Computed values

## WSTe (space group P63mc)
HSE06@PBE results
theoretical energy gap: 0.87 eV

## In2GaP2As (space group Imm2)
DFT-LDA results
a-axis length: 4.072 Å
cell parameter along the b axis: 12.17 Å
lattice constant c: 5.765 Å
ρ: 5.071 g/cc
mean distance to the closest neighbouring atom: 2.417 Å

## PdTeSe (space group P3m1), (0001) biaxial strain, ε = +1.5%
PBE+D3(BJ) results
volume: 21.7 Å^3/atom

## SrZrN2 (space group R-3m), (0001) biaxial strain, ε = -1.6%
BLYP results
elastic strain energy: 8.568 meV atom⁻¹
⟨σ_∥⟩ (tension positive): -5.790 GPa

## FeCoO4, sheet
DFT (r2SCAN) results
DOS within ~0.2 eV of E_F: 0.265 states/eV per atom
near-E_F spin polarization: -99.22 %
largest on-site spin moment: 2.069 μ_B

## RbCd2BO3F2 (space group R32)
DFT (PBE) results
E_f: -1.96 eV atom⁻¹

## CuAu-ordered GaAlN2, biaxially strained by +3% in the (110) plane, cell otherwise fixed
PBE+D3(BJ) results
elastic strain energy: 25.60 meV atom⁻¹
⟨σ_∥⟩ (tension positive): 11.51 GPa

## InSb (space group P63mc), lattice parameters set to GaSb values
BLYP results
Hill-averaged shear modulus G_H: 15.81 GPa
E_Hill: 44.04 GPa
elastic tensor component C11: 91.91 GPa
elastic tensor component C12: 65.60 GPa
elastic tensor component C13: 47.45 GPa
elastic tensor component C33: 110.6 GPa
measured: unstrained InSb (F-43m): shear modulus = 22.1 GPa (isotropic average of measured elastic constants); unstrained InSb (zincblende, F-43m): Young's modulus = 61.9 GPa (isotropic polycrystal average)